First-principles data

According to DFT (PBE), Ti2TaNbO8 (C222) has an atomic volume of 12.6 A^3/atom.

At the PBEsol+U level, Sr4HfTiZr2O12 (P4/m) shows an atomic volume of 13.3 A^3/atom.

When Cs2SnCl6 (Fm-3m) is measured, the volume is 30.78 Å³/atom (diffraction). At the DFT (PBEsol) level, cesium tin(IV) chloride (Cs₂SnCl₆) (I4/mmm, tetragonal) shows an atomic volume of 30.9 A^3/atom.

At the SevenNet-l3i5 (machine-learned potential) level, AlGaO₃ (R32, rhombohedral) shows an atomic volume of 9.4 A^3/atom.

Experiment gives SrF2 (Fm-3m) a volume of 15.54 Å³/atom (diffraction). According to PET-MAD-S 1.6+D3(BJ) (machine-learned potential), cubic strontium fluoride (Fm3̄m, cubic) has an atomic volume of 16.1 A^3/atom.

According to PBE+D3(BJ), CsAsO2 (Pbcm) has an atomic volume of 22.0 A^3/atom.

In experiments on GaInO3 (P63/mmc), the volume is 11.42 Å³/atom (diffraction). At the MACE-MPA-0 (machine-learned potential) level, GaInO₃ (P6₃/mmc, hexagonal) shows an atomic volume of 12.0 A^3/atom.

At the PET-MAD-S 1.6 (machine-learned potential) level, Ga₂In₂Sb₃P (Fmm2, orthorhombic) shows an atomic volume of 29.4 A^3/atom.

According to DFT (PBEsol), Cu₃InO₂ (R3̄m, rhombohedral) has an atomic volume of 15.4 A^3/atom.

According to DFT (PBE), Co₂LaGeSi (I4mm, tetragonal) has an atomic volume of 16.7 A^3/atom.

At the DFT (PBEsol) level, ZnMgO₂ (P3m1, trigonal) shows an atomic volume of 11.9 A^3/atom.

According to DFT-LDA, GaAgBeS₃ (P1̄, triclinic) has an atomic volume of 18.8 A^3/atom.

According to DFT (PBEsol), Ag2BC (P-6m2) has an atomic volume of 12.7 A^3/atom.

In experiments on MgTiO3 (R-3), the volume is 10.26 Å³/atom (diffraction). At the DFT (PBEsol) level, geikielite (magnesium titanate) shows an atomic volume of 10.2 A^3/atom.

In the lab, CrI2 (Cmc21) shows a volume of 33.43 Å³/atom (diffraction). At the DFT-LDA level, orthorhombic chromium(II) iodide (remark: doubtful) shows an atomic volume of 29.6 A^3/atom.

According to DFT (PBEsol), Ge₃Sb₂S₃Te₃ (Cm, monoclinic) has an atomic volume of 25.9 A^3/atom.

Experiment gives ZnS (8-layer polytype, P63mc) a volume of 19.71 Å³/atom (diffraction). At the DFT (PBE) level, 9R-ZnS (R3m) shows an atomic volume of 20.7 A^3/atom.

At the r2SCAN meta-GGA level, NbSi₃C₄ (R3m, rhombohedral) shows an atomic volume of 11.3 A^3/atom.

When IrTe2 (C2) is measured, the volume is 23.77 Å³/atom (100 K, diffraction). At the optB88-vdW level, iridium ditelluride (IrTe₂) (P3̄m1, trigonal) shows an atomic volume of 26.2 A^3/atom.

According to DFT (PBE), rhombohedral BiAlO3 (R3c) has an atomic volume of 11.4 A^3/atom.

At the DFT (PBEsol) level, TiGeO₄ (Cmmm, orthorhombic) shows an atomic volume of 9.9 A^3/atom.

Experiment gives MgO (Fm-3m) a volume of 9.44 Å³/atom (diffraction). According to DFT (PBE), MgO (Pm-3n) has an atomic volume of 14.8 A^3/atom.

Measurements on TiSe2 (P-3m1) find a volume of 21.80 Å³/atom (diffraction). At the PBE+D3(BJ) level, 1T-titanium diselenide shows an atomic volume of 20.5 A^3/atom.

At the SevenNet-0 (machine-learned potential) level, ZrHf₂CN₂ (Imm2, orthorhombic) shows an atomic volume of 12.2 A^3/atom.

According to DFT (PBEsol), Ti₃CN₂ (C2/c, monoclinic) has an atomic volume of 9.5 A^3/atom.

According to PET-OMAD-S (machine-learned potential), NiPtGe₂ (Pmn2₁, orthorhombic) has an atomic volume of 14.8 A^3/atom.

At the DFT (PBEsol) level, Co₃Nb₂TaGe₂Si (Amm2, orthorhombic) shows an atomic volume of 13.5 A^3/atom.

When Al (Fm-3m) is measured, the volume is 16.60 Å³/atom (diffraction). According to DFT (PBEsol), hcp aluminum has an atomic volume of 16.4 A^3/atom.

At the r²SCAN+rVV10 level, TaTiO₄ (I4₁md, tetragonal) shows an atomic volume of 11.2 A^3/atom.

At the PET-OMAD-S (machine-learned potential) level, Ga₃AlSc₂ (R3̄m, rhombohedral) shows an atomic volume of 17.1 A^3/atom.

At the LAK level, WAu (Pm-3m) shows an atomic volume of 17.0 A^3/atom.

At the MS2 level, Li₄SeS (P4/mmm, tetragonal) shows an atomic volume of 16.4 A^3/atom.